Within LDA, a (110) film of CeTe (about 8 Å thick, with Bi for the outermost Ce) is found to have a magnetic moment of 0.09 μB per atom.

O replacing F in cubic zinc hexafluorozirconate (doped with 16.7% oxygen) was studied in HSEsol, where its computed largest gap near E$_{F}$ equals 5.670 eV, its computed energy gap between occupied and unoccupied states equals 0.000 eV, its total magnetic moment per cell equals 1 μB and its largest atomic spin magnetic moment equals 0.794 μB.

Within PBE, a (110) slab of molybdenum (Mo) (Im$\bar{3}$m, #229) (slab thickness = 15.6 Å) is found to have a mean nearest-neighbor separation of 2.687 Å, a vertical distance between the film's topmost and bottommost nuclei of 13.23 Å and a minimum nearest-neighbour distance of 2.649 Å.

Within PBE0@PBE, a nanosheet of GaInSe$_{2}$ (P3m1, #156) (3 layers thick) is found to have a computed lowest direct bandgap of 2.085 eV.

A sheet of Bi3SbSe3Te3 (Pm) (2 layers) was studied in PBE+D3(BJ), where its CBM depth below vacuum equals 4.71 eV.

Cd$_{3}$HgSe$_{8}$Zn$_{4}$ (R3m, #160) was studied in MACE-MPA-0 (machine-learned potential), where its Θ$_{D}$ (elastic) equals 195.9 K.

Within LDA, a nanosheet of orthorhombic antimony trisulfide (3 layers thick) is found to have a CBM depth below vacuum of 4.42 eV.

F$_{6}$KTiTl (P3m1, #156) was studied in PBE (remark: doubtful), where its electron effective mass m* equals 8.96 m₀.

Within r2SCAN, Mg$_{5}$O$_{7}$Zn$_{2}$ (C2/m, #12) is found to have a volume of 9.4 Å³/atom.

PtSnTe$_{4}$ (P2/m, #10) was studied in optB88-vdW, where its N(E) within ~0.4 eV of E$_{F}$ equals 0.416 states/eV per atom.

Within PBE+D3, the zinc-blende aluminum arsenide (110) surface (F$\bar{4}$3m, #216) (slab thickness = 10.0 Å) is found to have a CBM depth below vacuum of 4.57 eV. In experiments on AlAs (F-43m), the electron affinity is 3.5 eV (300 K).

A nanosheet of Cr$_{2}$Se$_{2}$Te (R3m, #160) (3 layers thick) was studied in LDA, where its magnetic moment equals 1.20 μB per atom.

GeO$_{4}$Si (P2$_{1}$, #4) was studied in MACE-MPA-0 (machine-learned potential), where its volume equals 16.5 Å³/atom.

Hg$_{3}$Te$_{5}$Zn$_{2}$ (Imm2, #44) was studied in MACE-MPA-0 (machine-learned potential), where its formation energy from the elements equals -0.30 eV/atom.

C substituting for B (site 2 of 2) in TaZnB4 (Pmmm) (12.5% C) was studied in PBE, where its N(E) within ~0.4 eV of E$_{F}$ equals 0.213 states/eV per atom.

Within PBEsol, the (11-20) surface of Pb2SnSe3 (P-3m1) (8.5 Å film) is found to have a computed band gap of 0.73 eV. Experimentally, Pb2SnSe3 (alloy, Fm-3m) has a band gap of 0.1 eV (film, doped, 2 K, infrared Landau-level magneto-spectroscopy).

A neutral Ge vacancy (site 1 of 2) in Ge3N4 (P31c) (28-atom cell) was studied in PBEsol, where its total magnetic moment per cell equals 1.986 μB and its largest atomic spin magnetic moment equals 0.556 μB.

In replacing Pb in PbSiSn$_{2}$ (Pmm2, #25) (doped with 12.5% indium) was studied in PBEsol, where its N(E) within ~0.4 eV of E$_{F}$ equals 0.150 states/eV per atom.

Within PBE, the CNVW (11$\bar{2}$0) surface (R3m, #160) (slab thickness = 6.0 Å) (remark: doubtful: it includes the strain energy of another functional's geometry) is found to have a specific surface energy of 2.12 J/m2.

Cu substituting for Zn in Mg2ZnO3 (P-3m1) (1 in 6) was studied in vdW-DF-C09 (remark: doubtful: it includes the strain energy of another functional's geometry), where its substitutional energy equals 2.43 eV.

CoFe$_{7}$N$_{2}$ (P4/mmm, #123) was studied in HSE06, where its computed band gap equals 0.00 eV.

A (100) slab of potassium trisulfide (K$_{2}$S$_{3}$) (Cmc2$_{1}$, #36) (slab thickness = 7.1 Å) was studied in SevenNet-l3i5 (machine-learned potential), where its specific surface energy equals 0.18 J/m2.

Within r2SCAN, a neutral missing Si atom (next to 1 C) in CSi$_{3}$ (R$\bar{3}$m, #166) (32-atom simulation cell) is found to have a largest atomic shift in the host crystal of 0.456 Å.

Within PBEsol, Te replacing As (4-fold site) in As$_{2}$P$_{2}$Zn$_{4}$Zr (P4/mmm, #123) (doped with 25% tellurium) is found to have a N(E) within ~0.4 eV of E$_{F}$ of 0.198 states/eV per atom.

A slab model of the (001) surface of indium (In) (roughly 11 angstroms thick) was studied in PBEsol, where its lattice parameter along the a axis equals 3.360 Å, its mean nearest-neighbor separation equals 3.293 Å and its distance between the outermost atomic planes equals 9.176 Å.

Within PBEsol, the (110) surface of CoNiSnSi (P4mm) (4.5 Å film) is found to have a workfunction of 4.59 eV.

Within PBEsol, Sb substituting for Si in alpha-cristobalite SiO2 (P41212) (25% Sb) is found to have a total magnetic moment per cell of 1 μB and a largest atomic spin magnetic moment of 0.214 μB.

Ge replacing Mn in manganese phosphorus trisulfide (MnPS$_{3}$) (C2/m, #12) (1 out of 6) was studied in rev-vdW-DF2, where its substitutional energy equals 0.84 eV.

Within PET-OMAD-S (machine-learned potential), a sheet of AlBN2 (remark: doubtful: the cell and its end members may not have kept one structure) is found to have an alloy formation energy referenced to the corresponding BN and AlN sheets of 280.6 meV/atom.

NaAgSc2Te2Se2 (P4/mmm) was studied in PBE, where its computed band gap equals 0.00 eV.

Within PBE, a neutral missing S atom in hexagonal lanthanum oxysulfide (30-site supercell, all Δμ = 0 relative to the elemental phases) is found to have a formation enthalpy of 4.76 eV.

trigonal W₂MoTaCN₃ (P3m1, No. 156) was studied in PBE, where its volume equals 10.5 Å³/atom.